1. orthorhombic MoTi (Cmmm, no. 65), +2.4% [100]/[010] shear strain: EAM (force field) (remark: doubtful: it relaxed to a cell whose proportions differ from the given one's by over 8%; without LO-TO splitting) top zone-centre optical mode 294 cm-1
2. Rb2PbSnI6 (P4/mmm): PET-MAD-S 1.6 (machine-learned potential) V/N 49 Å³ per atom
3. trigonal Sn4C3Ge (P3m1, no. 156): rev-vdW-DF2 formation energy per atom 0.8 eV atom⁻¹
4. zinc-blende aluminium arsenide (F-43m, no. 216), -2% biaxial strain parallel to (001): DFT (PBE) V/N 23 Å³ per atom; vs lab value: unstrained AlAs (F-43m): volume 22.67 Å³/atom (diffraction)
5. hexagonal Ir3LaGe2 (P6/mmm, no. 191): optB86b-vdW formation energy per atom -0.7 eV atom⁻¹
6. monoclinic ordered Ge1.5Si1.5N4 (Cc, no. 9), +2.4% biaxial strain parallel to (001): HSE06@PBE calculated energy gap 4.1 eV
7. monoclinic Ni3CoTi4Si4 (Pm, no. 6), -2% biaxial strain parallel to (001): DFT (PBE) electronic density of states near the Fermi level (within about 0.4 eV) 0.616 states/eV per atom, energy difference ΔE with respect to the unstrained lattice 10.85 meV/atom, direction-averaged in-plane stress σip (positive for tension) -6.619 GPa
8. tetragonal Zr2Ge2TeO (P4mm, no. 99), pressurized to 2.5 GPa: DFT (PBE) lattice parameter a 3.512 angstrom, c 8.985 angstrom, crystal density 7.061 g/cm^3, average nearest-neighbor distance ⟨dNN⟩ 2.619 angstrom, distance from zirconium to the closest atom in its first coordination shell 2.521 angstrom, longest Zr–X distance (X = first-shell neighbor) 2.893 angstrom
9. γ-Si3N4 (Fd-3m): MACE-MPA-0 (machine-learned potential) E − E(P63/m) 151.9 meV/atom
10. orthorhombic Cd4IrSr (Pmma, no. 51), -1.5% biaxial strain parallel to (001): optB88-vdW electronic density of states near the Fermi level (within about 0.4 eV) 0.435 states/eV per atom
11. NbWSe4 (C2/m): PBE+D3(BJ) distance from selenium to the closest atom in its first coordination shell 2.535 angstrom, longest Se–X distance (X = first-shell neighbor) 2.596 angstrom
12. diantimony tritelluride, ultrathin sheet: PBE+D3(BJ) calculated energy gap 0.8 eV
13. Cs2PbSnBr6 (I4/mmm): DFT (PBEsol) calculated energy gap 0.8 eV
14. cubic AuPt3 (Pm-3m, no. 221): EAM (force field) (remark: without LO-TO splitting) top zone-centre optical mode 148 cm-1
15. monoclinic rubidium bisulfide (P21/m, no. 11): HSE06@PBE calculated energy gap 4.3 eV
16. cubic dimagnesium germanide, pressurized to 2 GPa: r2SCAN meta-GGA V/N 21 Å³ per atom
17. tetragonal ordered CdS0.8Se0.2 (I4/mmm, no. 139): DFT (PBE) V/N 22 Å³ per atom
18. ordered WS0.5Se1.5, ultrathin sheet: r2SCAN meta-GGA directionally averaged hole effective mass (harmonic mean) 0.445 m0
19. rhombohedral BiLiSe3 (R-3c, no. 167): PBEsol+D3 calculated energy gap 0.0 eV
20. monoclinic Al3GaIn2As6 (Cm, no. 8): DFT-LDA (remark: doubtful: it includes the strain energy of another functional's geometry) formation energy per atom -0.3 eV atom⁻¹
21. orthorhombic HfTi2CN2 (Imm2, no. 44), +0.5% [100] uniaxial strain: DFT (PBEsol) V/N 10 Å³ per atom
22. tetragonal titanium nickelide (P4/nmm, no. 129): DFT (PBE) formation energy per atom -0.3 eV atom⁻¹; vs lab value: TiNi (phase not stated): formation enthalpy -67.8 kJ/mol
23. monoclinic AuAgK4P2 (C2/m, no. 12), ordered C2/m structure with 33% unlike-atom pairs: DFT (PBEsol) formation energy per atom -0.4 eV atom⁻¹
24. Ba2HfRuO6 (Fm-3m): r2SCAN meta-GGA magnetic moment 0.2 μB per atom
25. orthorhombic SnCa2S4 (Ama2, no. 40), lattice parameters set to Sr2SnS4 values: HSE06@PBE calculated energy gap 3.3 eV; vs lab value: unstrained SnCa2S4 (orthorhombic): band gap 2.32 eV
26. cubic trizirconium tetranitride (Fd-3m, no. 227): LAK calculated smallest direct gap 1.311 eV; vs lab value: Zr3N4 (cubic Th3P4 type, I-43d): band gap 1.6 eV (direct; spectroscopy combined with theory, soft X-ray spectroscopy)
27. Li2NbBiO6 (R3): DFT (PBEsol) (remark: doubtful) directionally averaged hole effective mass (harmonic mean) 2.054 m0
28. orthorhombic ordered Sc0.8Al0.2N (Immm, no. 71): DFT (PBEsol) (remark: doubtful: the gap is so narrow that the bands may be crossed or inverted) calculated energy gap 0.1 eV
29. cubic PbCo (Pm-3m, no. 221), lattice parameters set to CoSn values: r2SCAN meta-GGA magnetic moment 0.5 μB per atom
30. tetragonal ordered Ge0.75Sn0.25 (P-4m2, no. 115): DFT (PBE) crystal density 5.195 g/cm^3, average nearest-neighbor distance ⟨dNN⟩ 2.566 angstrom, lattice parameter a 4.231 angstrom, c 6.010 angstrom, average distance from the Sn site to its 4 nearest neighbors 2.656 angstrom
31. Sc5InN6 (Cmmm): r2SCAN meta-GGA V/N 12 Å³ per atom
32. cubic Cu3Mg3As4 (P-43m, no. 215), +2% biaxial strain parallel to (001): PET-OMat-S (machine-learned potential) energy difference ΔE with respect to the unstrained lattice 3.714 meV/atom, direction-averaged in-plane stress σip (positive for tension) 1.472 GPa